Computed values

Crystal; Symmetry; Case; measured; Method; V/N [Å³/atom]
KTlTeH6; P4_2/mmc; at 3 GPa; -; PET-OMat-S (machine-learned potential); 14.9
BaHfZn2; P4/mmm; uniaxially strained by +2% along [110]; -; GGA-PBE; 24.8
CuSbTe2; R3m; -; -; PET-MAD-S 1.6 (machine-learned potential); 31.9
CoPbH3; Cmcm; +2.4% biaxial strain in the (010) plane; -; r2SCAN+rVV10; 11.5
LuIn3; Pm-3m; -; volume 23.59 Å³/atom (diffraction); GGA-PBE; 24.7
ordered In0.5Al0.5Sb; P-4m2; uniaxially strained by -0.5% along [100]; -; PET-MAD-S 1.6 (machine-learned potential); 32.1
Pt2Mo-type MoNi2; Immm; +2% biaxial strain in the (001) plane; -; GGA-PBEsol; 12.2
In2GaP3; Imm2; -; -; GGA-PBEsol; 23.5